Calculated properties

At the DFT-r2SCAN level, Ba₂ZrPdO₆ in Fm-3m (remark: without LO-TO splitting) shows a highest optical phonon frequency at Γ of 752 cm^-1. According to rVV10, WO2Cl2 in Pmc21 (-3% biaxial strain in the (100) plane, other dimensions held) (remark: without LO-TO splitting) has a highest optical phonon frequency at Γ of 1012 cm^-1. According to MACE-MPA-0 (machine-learned potential), CsCl-type IrAl (remark: without LO-TO splitting) has a highest optical phonon frequency at Γ of 256 cm^-1. According to DFT-PBEsol, Rb₄Li₂BiSb in Amm2 (-1.5% [001] uniaxial strain) (remark: without LO-TO splitting) has a highest optical phonon frequency at Γ of 429 cm^-1. At the DFT-PBEsol level, Cu2AuIn2 in P3m1 (remark: without LO-TO splitting) shows a highest optical phonon frequency at Γ of 215 cm^-1. According to PET-OMAD-S (machine-learned potential), Cd3STe2 in Imm2 (remark: without LO-TO splitting) has a highest optical phonon frequency at Γ of 265 cm^-1. According to DFT (LDA), alpha-AgGaO2 in R-3m (+2% uniaxial strain along [11-20]) (remark: without LO-TO splitting) has a highest optical phonon frequency at Γ of 674 cm^-1. Measurements on unstrained AgGaO2 (3-layer polytype, R-3m) find a highest zone-centre phonon of 674 cm⁻¹ (powder, Raman). At the DFT-HSE06 level, Ca₂InGaN₂ in P4mm (under 3 GPa pressure) (remark: without LO-TO splitting) shows a highest optical phonon frequency at Γ of 736 cm^-1. At the r2SCAN+D3(BJ)-ATM level, Li3NbO4 in I4/mmm (+1.5% biaxial strain in the (110) plane) (remark: without LO-TO splitting) shows a highest optical phonon frequency at Γ of 695 cm^-1. According to DFT-HSE06, HfCuGa2 in P4/mmm (remark: without LO-TO splitting) has a highest optical phonon frequency at Γ of 216 cm^-1. According to DFT-PBEsol, CoPt₃ in Pm-3m (remark: without LO-TO splitting) has a highest optical phonon frequency at Γ of 205 cm^-1. According to HSE03, ordered CdS₀.₈Se₀.₂ in R3m (remark: without LO-TO splitting) has a highest optical phonon frequency at Γ of 293 cm^-1.